First-principles data

formula  symmetry  method  remark  mean atomic volume [Å³/atom]  measured
GaCl  Cmcm  HSE06+D3(BJ)  doubtful: it relaxed to a cell whose proportions differ from the given one's by over 8%  24.9  -
Ir3Hf  Pm-3m  revTPSS  -  15.1  volume = 15.13 Å³/atom (diffraction)